| Crystal | Space group | Case | measured | Functional | Remark | Calculated least direct gap [eV] |
|---|---|---|---|---|---|---|
| monoclinic SmNbO4 | - | - | band gap 4.95 eV (monoclinic fergusonite, powder, UV-vis diffuse reflectance) | B3LYP | 4f levels left out | 5.98 |
| In1 P1 S4 | I-4 | r²SCAN-relaxed geometry | band gap 3.44 eV | G₀W₀@r2SCAN | - | 4.12 |
| α-CaF2 | - | - | smallest direct gap 11.7 eV (fluorite, single crystal, Γ15-Γ1 interband transition, above exciton peak, reflection spectra) | HSEsol | - | 9.72 |
| Cs1 O3 V1 | Pbcm | r²SCAN-relaxed geometry | - | DD-r2SCANH with spin-orbit coupling | - | 6.47 |
| In1 Nd4 S9 Sb1 | P43212 | r²SCAN-relaxed geometry | - | G₀W₀@HSE06 | 4f levels left out | 3.72 |
| double perovskite Ba2NiWO6 | - | - | band gap 3.2 eV (powder, UV-visible diffuse reflectance) | MS2 | - | 3.09 |
| Cl1 O3 Pb1 V1 | Pnma | - | band gap 2.25 eV (powder, diffuse reflectance) | optB86b-vdW | - | 2.15 |
| Na2 O2 | P-62m | - | - | vdW-DF-cx | - | 2.34 |
| Cl1 O1 V1 | Pmmn | - | band gap 2.0 eV | B3LYP | it relaxed far from the starting structure | 3.29 |
| stannite Cu2ZnGeSe4 | I-42m | r²SCAN-relaxed geometry | Cu2ZnGeSe4 (I-4): band gap 1.38 eV (powder, diffuse reflectance) | TASK | - | 0.46 |
| Ba2 O18 Te3 V4 | C2/c | - | - | PBE0 | - | 5.11 |
| marcasite RuP2 | - | r²SCAN-relaxed geometry | - | r2SCAN0 | - | 2.62 |
| alpha-Al2O3 | R-3c | r²SCAN-relaxed geometry | band gap 8.8 eV (α, direct) | mBJ | - | 8.09 |
| Ba2 Gd1 In1 Se5 | Cmc21 | - | band gap 2.24 eV (diffuse reflectance) | r2SCANh | - | 2.17 |
| O4 W1 Zn1 | P2/c | - | - | B3LYP | - | 4.76 |
| TaCl3 | C2/m | - | - | HSE06 | - | 1.42 |